DFT results

orthorhombic ordered Ge0.5Si0.5O2 [Pmn2_1], (100) surface, 7.0 Å film by PBE+D3(BJ) => E_vac − E_CBM 5.89 eV
PdZnAl4 [I422], (100) surface, 6.2 Å film by WC (remark: doubtful) => average DOS within approximately ±0.2 eV of the Fermi level 0.481 states/eV per atom
trigonal Br2Pb [P-3m1] by PBE0@PBE => calculated E_gap 3.98 eV; vs experiment: Br2Pb (Pnma): optical gap 3.93 eV (8 K, two-photon excitation spectroscopy)
tetragonal ordered Sn0.5Si0.5O2 [P-42_1m], neutral Sn vacancy defect (VSn), 24-atom cell, from the pure elements by SevenNet-l3i5 (machine-learned potential) => energy of formation 9.56 eV
trigonal La2O2Se [P-3m1], (11-20) surface, 8.1 Å film by HSE06@PBE => E_vac − E_CBM 1.38 eV
orthorhombic B2CHgSi [Pmn2_1] by AM05 (remark: doubtful: it includes the strain energy of another functional's geometry) => formation energy 0.43 eV/atom
YSc5N6 [Cmmm], (010) surface, 13.6 Å film by GGA-PBEsol => surface energy σ 1.48 J/m2
4H-SnS2 [P63mc] by HSE06@PBE => calculated E_gap 1.91 eV; vs experiment: band gap 2.22 eV (4-layer polytype, optical absorption)
2H-S2Ta, two-dimensional crystal, 1 layer by DFT-LDA => average DOS within approximately ±0.2 eV of the Fermi level 0.754 states/eV per atom
half-Heusler BiLuPt, (110) surface, 7.1 Å film by optB88-vdW (remark: doubtful: it includes the strain energy of another functional's geometry) => surface energy σ 1.14 J/m2
MnP-type IrSi [Pnma] by GGA-PBEsol => average DOS within approximately ±0.2 eV of the Fermi level 0.401 states/eV per atom
orthorhombic GaInS2Te [Imm2], (010) surface, 15.0 Å film by GGA-PBEsol => E_vac − E_CBM 3.45 eV
orthorhombic LaN2OTa [Fmmm] by HSEsol => calculated E_gap 1.57 eV; vs experiment: LaN2OTa (phase not stated): optical gap 2.0 eV (powder, diffuse reflectance onset)
monoclinic Cu5Ni [C2/m], (100) surface, 8.2 Å film by MEAM (force field) => surface energy σ 1.21 J/m2
trigonal SeTeW [P-3m1], two-dimensional crystal, 1 layer by HSE06@PBE (remark: doubtful) => E_vac − E_CBM 3.52 eV
rhombohedral Ba2N [R-3m], (11-20) surface, 9.8 Å film by r²SCAN (remark: doubtful: it includes the strain energy of another functional's geometry) => surface energy σ 0.33 J/m2
perovskite KMgF3 [Pm-3m] by r²SCAN => volume 12.5 Å3/atom; vs experiment: volume 12.70 Å³/atom (diffraction)
NiSi [Pmmn], (001) surface, 4.7 Å film by rVV10 (remark: doubtful) => average DOS within approximately ±0.2 eV of the Fermi level 0.351 states/eV per atom
tetragonal BaCaNbO6Ti [P4mm] by DFT-LDA (remark: doubtful: it includes the strain energy of another functional's geometry) => formation energy referenced to the P4/mmm phases of Ba2TiNbO6 and Ca2TiNbO6 -1.064 meV per atom
monoclinic ordered Na0.25Li0.75Ge2N3 [Cm] by GGA-PBEsol => average electron effective mass 0.30 mₑ
alpha-cristobalite SiO2 [P41212], neutral O interstitial, 24-atom cell, O-rich by GGA-PBEsol => energy of formation 1.82 eV
trigonal MnS2Zn [P3m1] by r²SCAN (remark: not the ground state) => largest on-site spin moment 4.413 μ_B
monoclinic C7Ta5Zr2 [C2/m], substitutional F impurity at the C site (FC) (site 3 of 4), 1 in 21 by r²SCAN => average DOS within approximately ±0.4 eV of the Fermi level 0.256 states/eV per atom
Sc2InN3 [Immm], Zr substituting for Sc, 1 in 10 by GGA-PBEsol => a-axis lattice constant 3.219 Å, lattice constant b 4.545 Å, lattice constant c 9.617 Å, average distance from the impurity site to the 6 nearest atoms 2.237 Å, relative change in volume per atom 0.495 %
cubic ordered Al0.25Ga0.75As [Pm-3m], substitutional Hg impurity at the Al site (HgAl), 1 in 4 by r²SCAN => average DOS within approximately ±0.4 eV of the Fermi level 0.489 states/eV per atom
lautite (AsCuS), neutral S vacancy defect (VS), 24-atom cell by revTPSS => average DOS within approximately ±0.4 eV of the Fermi level 0.102 states/eV per atom
SnSb2Se2Te2 [R3m], sheet, 1 layer by vdW-DF-cx => calculated E_gap 0.22 eV
rutile CrO2 [P4_2/mnm], (100) surface, 8.8 Å film by GGA-PBEsol => workfunction 5.98 eV
rhombohedral ordered Hf0.5Zr0.5C [R-3m], neutral Zr vacancy defect (VZr), 28-atom cell, from the pure elements by PET-MAD-S 1.6 (machine-learned potential) => energy of formation 8.98 eV
FeB-type SiTi [Pnma], (001) surface, 7.5 Å film by WC (remark: doubtful: it includes the strain energy of another functional's geometry) => surface energy σ 2.64 J/m2
tetragonal HLi4P [I4_1/a], (001) surface, 6.0 Å film by GGA-PBEsol => E_vac − E_CBM 1.93 eV
orthorhombic Sb2Se3 [Pnma], two-dimensional crystal, 2 layers by HSE06@PBE => calculated E_gap 1.19 eV; vs experiment: bulk Sb2Se3 (Pnma): band gap 1.2 eV (300 K)